{"formula": "chromium dibromide", "sg": "C2/m", "case": "2D sheet, 4-layer slab", "xc": "r2SCAN+rVV10", "remark": "not the ground state", "net moment [μB/atom]": 1.33}
{"formula": "W2MoS4Se2", "case": "2D sheet", "xc": "AM05", "electron affinity [eV]": 3.95}
{"formula": "L12 Ag3Au", "xc": "PET-OMAD-S (machine-learned potential)", "bulk modulus [GPa]": 123}
{"formula": "4H-ZnS", "sg": "P63mc", "case": "(11-20) surface, 3.8 Å film", "xc": "DFT (PBE)", "surface energy [J/m2]": 0.31}
{"formula": "CuInAl", "case": "slab cut parallel to the (110) plane, ~9 Å thick, outermost In replaced by Ga", "xc": "DFT (PBE)", "work function [eV]": 4.26}
{"formula": "Li9Al4", "sg": "P-1", "xc": "DFT (PBE)", "volume [Å³/atom]": 16.7, "experimental value": "Li9Al4 (C2/m): volume 17.16 Å³/atom (298 K, diffraction)"}
{"formula": "In3NPAs(11-20)", "sg": "P3m1", "case": "8.0 Å thick film", "xc": "DFT (PBE)", "electron affinity [eV]": 4.24}
{"formula": "Ta2AsP", "sg": "Imm2", "xc": "DFT (PBEsol)", "remark": "without LO-TO splitting", "top optical phonon [cm-1]": 386}
{"formula": "YSc3AlN5", "sg": "R3m", "case": "V_{N}[0] (site 3 of 5), simulation box of 30 atoms", "xc": "DFT (r2SCAN)", "mean outward shift of the defect site's first shell of neighbours [Å]": 0.116, "largest shift of a host atom [Å]": 0.146}
{"formula": "InGaSSe", "sg": "P3m1", "case": "2D sheet, 4-layer slab", "xc": "PBE+D3(BJ)", "mean distance to the nearest neighbour [Å]": 2.513, "height between the outermost atoms [Å]": 29.18, "mean spacing of the layers [Å]": 8.045}
{"formula": "WSTe", "case": "2D sheet", "xc": "PBE0@PBE", "remark": "doubtful", "ionization energy [eV]": 6.28}
{"formula": "Ga2PAs", "sg": "Pmn21", "xc": "DFT (r2SCAN)", "bulk modulus [GPa]": 80}
{"formula": "TiMo(010)", "sg": "Cmmm", "case": "9.3 Å thick film", "xc": "DFT (PBEsol)", "remark": "doubtful: it includes the strain energy of another functional's geometry", "surface energy [J/m2]": 2.38}
{"formula": "L11 CuNi(11-20)", "case": "6.2 Å thick film", "xc": "DFT-LDA", "density of states within about 0.2 eV of the Fermi level [states/eV per atom]": 1.167}
{"formula": "Mg2GaAl3O8", "sg": "Cm", "case": "V_{O}[0] (site 2 of 8), 28-atom supercell, referenced to the pure elements", "xc": "PBEsol+D3", "remark": "doubtful: it includes the strain energy of another functional's geometry", "defect formation energy [eV]": 4.22}
{"formula": "Ir2Pd", "sg": "I4/mmm", "case": "In substituting for Ir, under -0.8% of biaxial strain in the (001) plane, 1 in 18", "xc": "MACE-MPA-0 (machine-learned potential)", "substitution energy [eV]": -0.14}